DFT results

PBEsol gives MoN2 (space group P63/mmc) (at 10 GPa) (remark: without LO-TO splitting) a highest zone-center phonon of 1190 cm-1.
PET-OMAD-S (machine-learned potential) gives GaPd2Sc (space group P4/mmm) a lowest optical phonon at the zone centre (negative if imaginary) of 90.81 cm⁻¹.
vdW-DF predicts that WGe2 (space group I4/mmm) has a volume of 16.4 Å³/atom.
r2SCAN gives stannite Cu2HgS4Sn ((001)-plane biaxial strain: +0.75%) a strain normal to the (001) plane of -0.998 %.
SevenNet-l3i5 (machine-learned potential) gives Al4Ge2La3 (space group P-62m) a volume of 23.3 Å³/atom.
RS-DDH gives AgAlSe2 (space group P-4m2) a computed band gap of 1.78 eV. As measured, AgAlSe2 (I-42d) has a band gap of 2.55 eV.
HSE06 gives BiHMgPb (space group P4/nmm) (cell parameters taken from BaMgBiH) (remark: without LO-TO splitting) a highest zone-center phonon of 575 cm-1.
PET-MAD-S 1.6 (machine-learned potential) predicts that Br2Cl2I4K3Rb (space group P1) has a volume of 40.4 Å³/atom.
HSE06 predicts that Cd4SSe2Te (space group R3m) ((10-10)-plane biaxial strain: -2%) has a computed smallest direct gap of 0.794 eV, an energy relative to the unstrained cell of 5.442 meV/atom and a mean in-plane stress, positive in tension of -1.476 GPa.
HSE06 predicts that Ga4Ta3 (space group Immm) has a volume of 16.2 Å³/atom.
PBEsol predicts that Be2SSe (space group I-42d) has a hole mass (harmonic mean over directions) of 0.531 m_e, a shear modulus (Hill average) of 59.58 GPa, a Young's modulus (Hill average) of 145.7 GPa, an elastic constant C11 of 144.5 GPa and an elastic constant C12 of 58.99 GPa.
r2SCAN gives CdGeIn2O6 (space group R-3) (remark: doubtful: two programs disagree under PBEsol; without LO-TO splitting) a highest zone-center phonon of 693 cm-1.